DFT results

Compound & Symmetry & Functional & Bulk modulus B$_0$ [GPa] & observed \\
\hline
PbGe$_7$ & P$\bar{4}$m2 & HSE06 & 62 & - \\
Hg6SSe5 & P3m1 & PET-OMat-S (machine-learned potential) & 41 & - \\
Al$_3$As$_2$Sb & I$\bar{4}$m2 & PET-OMat-S (machine-learned potential) & 60 & - \\
Sc$_4$GeSe$_2$O & P2/m & MACE-MPA-0 (machine-learned potential) & 83 & - \\
Zr$_3$S$_4$Te$_2$ & P3m1 & rVV10 & 33 & - \\
Ba4Cd2Bi3As & Cm & PBEsol & 32 & - \\
ZnP$_2$ (zinc diphosphide) & Pna2$_1$ & LDA & 83 & ZnP2 (P43212): bulk modulus = 62.91 GPa (listed as experimental) \\
Y2VAsO8 & I-4m2 & LDA & 150 & - \\
KNa2SbO4 & I-42m & PET-OMAD-S (machine-learned potential) & 36 & - \\
CdPbGeO$_4$ & Pmc2$_1$ & PBEsol & 67 & - \\
Zr$_2$AgIn & Pmmm & PET-OMAD-S (machine-learned potential) & 99 & - \\
BaGeP & P$\bar{6}$m2 & PET-MAD-S 1.6 (machine-learned potential) & 48 & - \\
LuAlB$_2$O$_6$ & R$\bar{3}$ & PBEsol & 183 & - \\
ordered AlAs$_{0.4}$Sb$_{0.6}$ & Imm2 & PBEsol & 60 & - \\
LuSc$_2$InN & P4/mmm & PET-MAD-S 1.6 (machine-learned potential) & 95 & - \\
TiPdSi & P$\bar{6}$m2 & PET-OMAD-S (machine-learned potential) & 158 & - \\